Within DFT-r2SCAN, BaSrAu2Si2 (P-6m2) (4 + 4 superlattice) is found to have a D_calc of 7.247 g/cc, a mean nearest-neighbour distance of 2.811 angstrom, a length of lattice vector a of 4.309 angstrom, a lattice constant c of 38.48 angstrom, an average nearest-neighbor distance around Sr (CN = 12) of 3.383 angstrom and an average nearest-neighbor distance around Ba (CN = 12) of 3.540 angstrom.
Within RPA@r2SCAN, Ba2AuAs (Fm-3m) is found to have a heat of formation of -1.09 eV atom⁻¹.
W4Cr (R-3m) was studied in DFT-PBEsol, where its atomic volume equals 14.9 A^3/atom.
Within rev-vdW-DF2, GeBr₂ (P-3m1, no. 164) is found to have an atomic volume of 29.4 A^3/atom. When GeBr2 (P21/c) is measured, the volume is 30.49 Å³/atom (diffraction).
LaRhPdBiAs (P4/nmm, no. 129) was studied in DFT-PBEsol, where its DOS near EF (about ±0.4 eV) equals 0.445 states/eV per atom.
PdAuSn8 (P2/c) (2 + 2 superlattice) was studied in DFT-PBEsol, where its DOS near EF (about ±0.4 eV) equals 0.390 states/eV per atom.
La₂Co₂NiPt (Pmma, no. 51) (1:1 superlattice) was studied in DFT-PBEsol, where its atomic volume equals 19.3 A^3/atom.
ReB (I4₁/amd, no. 141) was studied in AM05, where its DOS near EF (about ±0.4 eV) equals 0.456 states/eV per atom.
Within DFT-r2SCAN, CdHgC₂N₄ (R-3m, no. 166) (1:1 superlattice) is found to have a calculated bandgap energy of 1.81 eV.
Within PET-OMat-S (machine-learned potential), Mo2CoCu (Pmm2) is found to have an atomic volume of 13.3 A^3/atom.
Within DFT-PBEsol, scheelite-type BaWO₄ is found to have a heat of formation of -2.68 eV atom⁻¹. In the lab, it shows a formation enthalpy of -407.7 kcal/mol (298 K).
LaKF₄ (P4/mmm, no. 123) was studied in DFT-r2SCAN, where its atomic volume equals 17.1 A^3/atom.